{"compound": "MnAs(001)", "space_group": "Pnma, orthorhombic", "system": "film thickness 11.9 Å", "method": "r²SCAN", "net moment [μB per atom]": 1.35}
{"compound": "MnFe2(10-10)", "space_group": "P-3m1, trigonal", "system": "film thickness 10.2 Å", "method": "GGA-PBEsol", "net moment [μB per atom]": 1.87}
{"compound": "CoPt(001)", "space_group": "P2/m, monoclinic", "system": "film thickness 6.5 Å", "method": "r²SCAN", "net moment [μB per atom]": 1.19}
{"compound": "Heusler TiAlCo2", "space_group": "Fm-3m", "method": "rSCAN", "remark": "doubtful", "net moment [μB per atom]": 0.25, "experiment": "saturation moment per atom 0.185 μB (L2_1 Heusler)"}
{"compound": "FeCo", "space_group": "Pm-3m, cubic", "method": "revPBE", "net moment [μB per atom]": 2.19, "experiment": "net moment 2.42 μB/atom (at room temperature, by vibrating sample magnetometry, on an annealed powder)"}
{"compound": "FeCoNi(010)", "space_group": "Imm2, orthorhombic", "system": "film thickness 8.8 Å", "method": "GGA-PBEsol", "net moment [μB per atom]": 1.72}
{"compound": "Ni(110)", "space_group": "Fm-3m, cubic", "system": "film thickness 14.7 Å", "method": "revPBE", "net moment [μB per atom]": 0.66}
{"compound": "CoNiCu(010)", "space_group": "Imm2, orthorhombic", "system": "film thickness 8.8 Å", "method": "revPBE", "net moment [μB per atom]": 0.79}
{"compound": "Heusler MnCo2Sb", "space_group": "Fm-3m", "system": "(110) surface, 8.4 Å film", "method": "GGA-PBEsol", "net moment [μB per atom]": 1.30}
{"compound": "CoCu(11-20)", "space_group": "P-6m2, hexagonal", "system": "film thickness 6.1 Å", "method": "LDA", "net moment [μB per atom]": 0.80}
{"compound": "rock-salt NiO", "method": "LDA+U", "remark": "not the ground state", "net moment [μB per atom]": 1.00}
{"compound": "ZnCoBr4", "system": "2D slab", "method": "r²SCAN", "net moment [μB per atom]": 0.50}